Computed values

Crystal & Space group & Case & Theory & Calculated bandgap [eV] & experimental value \\
\hline
ordered Sn₀.₅Si₀.₅O₂ & Cmmm & - & HSE06 & 3.6 & - \\
MnSiN₂ & Pna2₁ & +3.6% biaxial strain in the (001) plane & PBEsol & 1.2 & unstrained MnSiN2 (Pna21): band gap 3.5 eV (powder, diffuse reflectance) \\
ordered Sn₀.₁₂₅Si₀.₈₇₅C & P3m1 & +2.4% biaxial strain in the (0001) plane & HSEsol & 1.9 & - \\
LiTaO3 & C2/c & - & PBE0@PBE & 6.8 & LiTaO3 (R3c): band gap 4.7 eV \\
HfSiO₄ & P4̄m2 & - & GW (G₀W₀@PBE) & 3.8 & HfSiO4 (amorphous): band gap 6.0 eV \\
Ga2PN & P-4m2 & - & HSE06 & 0.3 & - \\
orthorhombic SiS₂ & - & +0.8% biaxial strain in the (001) plane & HSE06@PBE & 3.7 & - \\
cubic ZrN & - & +3% uniaxial strain along [111] & PBEsol & 0.0 & unstrained ZrN (Fm-3m): band gap 0 eV (a metal, no gap) \\